DFT results

SrMn3Al9 [C2/m] by r2SCAN → ħω_p 2.53 eV, rms band velocity at the Fermi level 3.26 ×10⁵ m/s, ρ0λ product 27.1 ×10⁻¹⁶ Ω m², minimum plasma energy ħω_p 2.49 eV, maximum plasma frequency 2.59 eV, ρ0λ along the best axis 25.6 ×10⁻¹⁶ Ω m²
CdZn2PBr3 [Pm] by r2SCAN+rVV10 → bulk-to-shear modulus ratio 2.42, longitudinal acoustic velocity 3.16 km/s, transverse sound velocity 1.63 km/s, average sound velocity 1.83 km/s, θ_Debye 181 K, minimal lattice thermal conductivity (k_min) 0.40 W/(m K)
ScPd8Ag2 [C2/m] by r2SCAN → electronic density of states at the Fermi level N(EF) 0.68 per eV per atom
Ac2MgGa7 [P-4m2] by r2SCAN → unscreened intraband plasma energy 4.16 eV, minimum unscreened plasma energy over polarizations 2.66 eV, lowest bulk plasmon energy 12.97 eV, plasmonic figure of merit −ε′/ε″ at 633 nm 0.10, solar-weighted absorptance of an optically thick sample 36 %, light transmittance τv of a 10 nm layer 15 %
Na2UMo2O10 [P212121] by r2SCAN → average Bader volume per Na atom 9.2 Å³, average Bader volume per U atom 14.3 Å³, average Bader volume per Mo atom 11.3 Å³, average Bader volume per O atom 18.3 Å³
SrGa2Se4 [Cccm] by r2SCAN+rVV10 → mean atoms-in-molecules (AIM) charge on Sr 1.56 e, mean atoms-in-molecules (AIM) charge on Ga 1.08 e, mean atoms-in-molecules (AIM) charge on Se -0.93 e
Ca2Pd5Bi3 [Cmc2_1] by r2SCAN → 4d-projected electron count per Pd site in the occupied bands 9.5, occupied Pd 4d band center relative to the Fermi level -2.75 eV, 6s-projected electron count per Bi site in the occupied bands 1.8, occupied Bi 6s band center relative to the Fermi level -11.23 eV, 6p-projected electron count per Bi site in the occupied bands 3.6, occupied Bi 6p band center relative to the Fermi level -3.07 eV
RbNaAl2Si2 [P4mm] by r2SCAN → closest Al–Si contact distance 2.55 Å, closest Na–Si contact distance 3.08 Å, closest Rb–Si contact distance 3.46 Å
Cs2Mo3O9(TeO3) [P63] by r2SCAN shifted to the HSE06 gap → long-wavelength index of refraction 2.11, high-frequency relative permittivity 4.45, refractive index n (λ = 589 nm) 2.19, long-wavelength birefringence 0.003, birefringence Δn at 589 nm 0.009, Abbe number 19; vs lab value: size of the birefringence = 0.184 (for light of 546.1 nm)
Na4NpO4 [C2/m] by r2SCAN → effective mass of electrons along the crystallographic b axis 0.70 m₀, electron m* at 10° relative to the a axis 0.75 m₀, conduction-band effective mass at 10° from the normal to the (001) plane 1.1 m₀
PbThI6 [P-31c] by r2SCAN+rVV10 → 6s-projected electron count per Pb site in the occupied bands 2.0, centroid of the occupied Pb 6s PDOS (E_VBM = 0) -7.00 eV, 6p-projected electron count per Pb site in the occupied bands 1.6, 6d-projected electron count per Th site in the occupied bands 2.3, 5f-projected electron count per Th site in the occupied bands 0.6, centroid of the occupied Th 5f PDOS (E_VBM = 0) -0.99 eV
RbCr2PaO8 [C2/m] by HSE06 → calculated minimum direct energy gap 2.35 eV, calculated Eg^SOC 2.00 eV
Sr12Au6N [R-3] by r2SCAN → 5d-projected electron count per Au site in the occupied bands 9.9, occupied Au 5d band center relative to the Fermi level -4.85 eV, 2p-projected electron count per N site in the occupied bands 4.9, occupied N 2p band center relative to the Fermi level -2.32 eV
La3Zn3Si [Imm2] by r2SCAN → ħω_p 2.13 eV, rms band velocity at the Fermi level 2.52 ×10⁵ m/s, ρ0λ product 30.0 ×10⁻¹⁶ Ω m², minimum plasma energy ħω_p 0.87 eV, maximum plasma frequency 2.71 eV, ρ0λ along the best axis 18.7 ×10⁻¹⁶ Ω m²
Ni2CoTe4 [Imma] by r2SCAN → Fermi-level DOS projected onto Ni 3d orbitals (per eV per Ni atom) 0.43, Fermi-level DOS projected onto Co 3d orbitals (per eV per Co atom) 0.37, Fermi-level DOS projected onto Te 5s orbitals (per eV per Te atom) 0.015, Fermi-level DOS projected onto Te 5p orbitals (per eV per Te atom) 0.34
CuAsF6 [Fm-3m] by r2SCAN → interband imaginary permittivity ε″ at 0.5 eV 3.8, interband imaginary permittivity ε″ at 0.75 eV 3.2, interband imaginary permittivity ε″ at 1 eV 3.1, interband imaginary permittivity ε″ at 1.25 eV 3.3, interband imaginary permittivity ε″ at 1.5 eV 4.1, interband imaginary permittivity ε″ at 2 eV 4.2
ScCoIrSi2 [I-4m2] by r2SCAN → 3d-projected electron count per Sc site in the occupied bands 1.9, occupied Sc 3d band center relative to the Fermi level -2.40 eV, 3d-projected electron count per Co site in the occupied bands 8.0, occupied Co 3d band center relative to the Fermi level -1.94 eV, 5d-projected electron count per Ir site in the occupied bands 8.1, occupied Ir 5d band center relative to the Fermi level -4.03 eV
Mn5SnBr12 [C2/m] by r2SCAN+U+rVV10 → closest Mn–Br contact distance 2.70 Å, closest Sn–Br contact distance 2.94 Å
CaCu8Sb4 [I4/m] by r2SCAN → CIE L* 77, a* coordinate in CIELAB color space 0.00, colour coordinate b* 0.00, chroma in the CIE L*a*b* colour space 0.00
Sc4SnGeC [Cmcm] by r2SCAN → 4s-projected electron count per Ge site in the occupied bands 1.5, occupied Ge 4s band center relative to the Fermi level -8.41 eV, 4p-projected electron count per Ge site in the occupied bands 3.5, occupied Ge 4p band center relative to the Fermi level -2.12 eV, 2p-projected electron count per C site in the occupied bands 3.5, occupied C 2p band center relative to the Fermi level -2.95 eV
K3CrPu2S6 [C2/m] by r2SCAN → magnetic moment 1.08 μ_B/atom
Mg2MnGaN4 [Pmn2_1] by r2SCAN + spin-orbit coupling → spin magnetization μ₀M 0.25 T
TiAgZn [P4/nmm] by r2SCAN → bandwidth of hyperbolic dispersion 0.00 eV, interband ε2 averaged over 800–2500 nm 52
ZrFeRu2C [P4/mmm] by r2SCAN → σ_abs/V for a small spherical nanoparticle in water at λ = 400–700 nm 7.1 μm²/μm³, σ_abs/V for a small spherical nanoparticle in water at λ = 700–1350 nm 3.2 μm²/μm³
K3NdAs2S8 [C2/c] by r2SCAN+rVV10 → elastic tensor component C11 38.0 GPa, elastic tensor component C12 11.7 GPa, elastic tensor component C13 15.5 GPa, elastic tensor component C22 27.9 GPa, elastic tensor component C23 9.6 GPa, elastic tensor component C33 42.8 GPa
Y2Rh3AuGe4 [P-4m2] by r2SCAN → mean atoms-in-molecules (AIM) charge on Y 1.79 e, mean atoms-in-molecules (AIM) charge on Rh -0.95 e, mean atoms-in-molecules (AIM) charge on Au -0.80 e, mean atoms-in-molecules (AIM) charge on Ge 0.02 e
Ca3Ru2Ge7 [Cmmm] by r2SCAN → bandwidth of hyperbolic dispersion 0.00 eV, interband ε2 averaged over 800–2500 nm 38
Na3FeIn2O6 [C2/m] by HSE06 → magnitude of the largest Fe magnetic moment within atomic spheres 4.09 μB
TiPd6Pt [P4/mmm] by r2SCAN → average Bader volume per Ti atom 9.6 Å³, average Bader volume per Pd atom 15.4 Å³, average Bader volume per Pt atom 17.1 Å³
Sc2Rh2Al [Immm] by r2SCAN → closest Rh–Al contact distance 2.49 Å, closest Sc–Rh contact distance 2.74 Å
SrZnIn4 [Cmcm] by r2SCAN → 3d-projected electron count per Zn site in the occupied bands 10, occupied Zn 3d band center relative to the Fermi level -7.92 eV, 5s-projected electron count per In site in the occupied bands 1.3, occupied In 5s band center relative to the Fermi level -5.23 eV, 5p-projected electron count per In site in the occupied bands 2.2, occupied In 5p band center relative to the Fermi level -3.06 eV
PF5 [P63/mmc] by r2SCAN+rVV10 → distance to the convex hull 0.0 meV/atom, cohesive energy of the solid 4.16 eV/atom, density ρ 2.80 g/cm³